elemental silver, (0001)-oriented slab, t ≈ 7 Å, outermost Ag atoms replaced with Au / PBE+D4 / density of states within about 0.2 eV of the Fermi level: 0.304 states/eV per atom
Mg8Te3SSe4 (R-3m, No. 166) / PBEsol / hole mass (harmonic mean over directions): 0.314 m_e / highest zone-centre vibration of the computed cell: 325.3 cm⁻¹ / energy of mixing from Mg2SSe and Mg2TeSe in the R-3m structure: 26.90 meV/atom / shear modulus (Hill average): 39.16 GPa / Young's modulus (Hill average): 96.26 GPa / elastic constant C11: 111.1 GPa
ScVB2 (Pmn21, No. 31) / PET-OMAD-S (machine-learned potential) / volume: 10.6 Å³/atom
defect chalcopyrite zinc aluminum selenide / PBE / volume: 24.8 Å³/atom; vs experiment: volume = 23.58 Å³/atom (diffraction)
HZO(110) slab (I41/a, No. 88), 5.3-Å-thick slab / r2SCAN (remark: doubtful: it includes the strain energy of another functional's geometry) / surface energy: 1.85 J/m2
α-SnO (P4/nmm), neutral Sn interstitial, 32-atom cell, O-rich / PBE+D3(BJ) / defect formation energy: 6.55 eV
Fe2PCl (P4mm), sheet, 1 layer / LDA (remark: doubtful) / work function: 3.87 eV
YTeF (P4/nmm, No. 129) / PET-MAD-S 1.6 (machine-learned potential) / energy of formation: -2.85 eV/atom
Li4Zn4AsP3 (P-43m, No. 215) / LAK / hole mass (harmonic mean over directions): 0.262 m_e
Pt2AgCu4Al3(010) slab (Cm, No. 8), 8.4-Å-thick slab / PBEsol / work function: 4.50 eV
PbS, sheet / LDA / electron affinity: 3.07 eV
Co3PdGeSi3 (R3, No. 146), substitutional Al on the Co site, 16.7% Al substitution / RPBE (remark: doubtful: the average over energy may be far from the value at the Fermi level itself, and can even change the other way) / density of states within about 0.4 eV of the Fermi level: 0.422 states/eV per atom
silver monoxide(101) slab (P42/mmc, No. 131), 8.3-Å-thick slab / PBEsol / work function: 5.51 eV
L12 AuAg3(111) slab (Pm-3m, No. 221), 9.4-Å-thick slab / PBEsol / surface energy: 1.02 J/m2
rocksalt titanium mononitride, substitutional S on the N site, 1-in-16 replacement / LDA (remark: doubtful: it includes the strain energy of another functional's geometry) / substitution energy: 3.37 eV
Ti6NbN7 (R-3m, No. 166), substitutional C on the N site (site 1 of 4), 14.3% C substitution / PBE / density of states within about 0.4 eV of the Fermi level: 0.422 states/eV per atom
SiSSe (P3m1) / r2SCAN+rVV10 / hole mass (harmonic mean over directions): 0.542 m_e
BaSrSi4(100) slab (I-4m2, No. 119), 9.0-Å-thick slab / PBE+D3(BJ) (remark: doubtful: it includes the strain energy of another functional's geometry) / surface energy: 0.98 J/m2
monoclinic gallium sesquisulfide(010) slab, 12.6-Å-thick slab / PBE0@PBE / calculated smallest direct gap: 3.834 eV; vs experiment: bulk Ga2S3 (Cc): band gap = 3.2 eV
potassium aluminum tetrafluoride (I-4m2, No. 119) / r2SCAN+rVV10 / energy of formation: -3.54 eV/atom
delafossite PdCoO2 (R-3m) / LDA+U / calculated band gap: 0.00 eV; vs experiment: band gap = 0 eV (a metal, no gap)
In3Al3P5As (P3m1, No. 156) / PBEsol / calculated widest gap near the Fermi level: 0.837 eV / calculated gap between filled and empty levels: 0.837 eV
GaAlN2 (P3m1), B substituting for Ga, 1 in 9 / PBE0@PBE / calculated widest gap near the Fermi level: 4.774 eV / calculated gap between filled and empty levels: 4.774 eV
TiPtSi2 (Pmn21, No. 31) / PBEsol / energy of formation: -0.63 eV/atom